Computed values

We ran PBE0 on the point defect V_B× in AlBN2 (R3m) (28-atom cell) and found that its calculated widest gap near the Fermi level is 2.101 eV, its calculated gap between filled and empty levels is 1.942 eV, its net spin moment of the cell is 3 μB and its largest spin moment on one atom is 0.425 μB.
We ran DFT (PBEsol) on WTaGe2Si2 (F222) and found that its volume is 14.7 Å³ per atom.
We ran DFT (PBE) on a zinc blende SiSn(110) slab (4.3 Å film, hydrogen-capped) and found that its surface energy relative to the bulk and H2 molecules is 0.269 J/m².
When the (110) surface of HfZrZn2 (P4mm) (4.3 Å film) is calculated with DFT (PBE), the mean distance to the nearest neighbour is 2.790 Å, the distance between the film's outermost nuclei is 2.186 Å and the shortest distance between two atoms is 2.676 Å.
We ran DFT (PBE) on a Cu2AgNi(10-10) slab (P-3m1) (6.9 Å film) and found that its density of states within about 0.2 eV of the Fermi level is 0.724 states/eV per atom.
When InSc2N3 (P-3m1) is calculated with PET-OMat-S+D3(BJ) (machine-learned potential), the formation energy is -1.36 eV per atom.
When the (11-20) surface of Cd4ZnTe5 (R3m) (4.5 Å film) is calculated with r2SCAN meta-GGA, the calculated band gap is 2.44 eV. When Cd0.8Zn0.2Te (alloy, F-43m) is measured, the optical gap is 1.57 eV (300 K, transmission cut-on energy, optical transmission).
When a B1 NaBr(110) slab (12.6 Å film) is calculated with DFT (PBEsol), the mean distance to the nearest neighbour is 2.895 Å, the distance between the film's outermost nuclei is 10.59 Å and the shortest distance between two atoms is 2.844 Å.
When a CaSrSTe(11-20) slab (R3m) (8.8 Å film) is calculated with DFT (PBE), the ionization energy is 4.39 eV.
We ran DFT-LDA on a xenotime-type ScAsO4(110) slab (4.8 Å film) (remark: doubtful: it includes the strain energy of another functional's geometry) and found that its surface energy is 1.11 J/m².
When InGa3PAs2Sb (Pm) is calculated with DFT (PBEsol), the density is 5.233 g/cm³, the mean distance to the nearest neighbour is 2.480 Å, the lattice constant a is 7.152 Å, the lattice constant b is 4.105 Å, the lattice constant c is 7.178 Å and the β of the conventional cell is 109.4 °.
When a sheet of TiHf2S6 (C2/m) (2 layers) is calculated with WC, the ionization energy is 6.09 eV.
When the (11-20) surface of Si2CGe (P3m1) (6.9 Å film) is calculated with DFT (PBE), the electron affinity is 4.29 eV.
We ran MACE-MPA-0 (machine-learned potential) on a Cu4OS(110) slab (P-43m) (9.6 Å film) and found that its surface energy is 0.43 J/m².
We ran r2SCAN meta-GGA on a neutral O interstitial in Rb2O6IBr (R3m) (30-atom cell) and found that its largest shift of a host atom is 0.746 Å.
When CdLi2GeO4 (C2221) is calculated with PBE+D3, the electron effective mass is 0.40 electron masses.
When beta-Co is calculated with SevenNet-l3i5 (machine-learned potential), the volume is 10.9 Å³ per atom. As measured, it has a volume of 11.13 Å³/atom (291 K, diffraction).
When the point defect V_Ga× in Ga2S2Te (I41md) (30-atom cell, from the pure elements) is calculated with PBE+D3(BJ) (remark: doubtful: it includes the strain energy of another functional's geometry), the formation energy is 2.92 eV.
When the point defect V_W× in CrMoW2N4 (P-3m1) (32-atom cell) is calculated with WC (remark: doubtful: differences from other cells or methods may come from unequal k-meshes, smearings or other settings), the density of states within about 0.4 eV of the Fermi level is 0.502 states/eV per atom, the net spin moment of the cell is 0.004 μB and the largest spin moment on one atom is 0.001 μB.
We ran HSE06 hybrid DFT on the (0001) surface of corundum V2O3 (R-3c) (4.7 Å film) and found that its magnetic moment is 0.80 μB per atom.
We ran r2SCAN meta-GGA on a neutral O interstitial in SnSiO4 (Pc) (24-atom cell, from the pure elements) and found that its formation energy is 1.43 eV.
When the (110) surface of In (I4/mmm) (4.9 Å film) is calculated with DFT-LDA, the density of states within about 0.2 eV of the Fermi level is 0.670 states/eV per atom.
We ran optB88-vdW on a NiRuSi2(100) slab (P21) (13.7 Å film) and found that its work function is 4.40 eV.
We ran DFT (PBEsol) on Cd2InGa3O8 (R-3m) and found that its density is 6.655 g/cm³, its mean distance to the nearest neighbour is 2.046 Å, its lattice constant a is 6.133 Å, its lattice constant c is 15.55 Å and its mean distance from Cd to its 4 nearest neighbours is 2.161 Å.
When TiZrHfGeO8 (P222) is calculated with r2SCAN meta-GGA, the volume is 10.3 Å³ per atom.
When SnHfGeSiO8 (P2) is calculated with DFT-LDA (remark: doubtful: it includes the strain energy of another functional's geometry), the energy of mixing from SnGe2SiO8 and SnHf2SiO8 in the P2 structure is 37.52 meV/atom.
We ran SevenNet-l3i5 (machine-learned potential) on Na4IrO4 (I4/m) and found that its volume is 14.1 Å³ per atom.
When a NiRuSi4(101) slab (P4/mmm) (9.5 Å film) is calculated with DFT (PBEsol), the surface energy is 1.38 J/m².
When the point defect V_Si× (site 5 of 5) in Ge7Si5 (R3) (24-atom cell) is calculated with rSCAN, the calculated gap between filled and empty levels is 0.000 eV.
When Sn2In2O6IBr (Fmmm) is calculated with SevenNet-0 (machine-learned potential), the formation energy is -0.91 eV per atom.
We ran DFT-LDA on SnMgN2 (R3m) and found that its lattice constant a is 3.374 Å and its lattice constant c is 16.64 Å.
We ran DFT (PBE) on a (110) film of Ca2SrF6 (about 10 Å thick ({111} on the underlying cubic axes), with Cl for the outermost F) and found that its mean distance to the nearest neighbour is 2.488 Å, its height between the outermost atoms is 9.648 Å and its distance from a replaced site to the nearest atom of the rest of the film is 2.720 Å.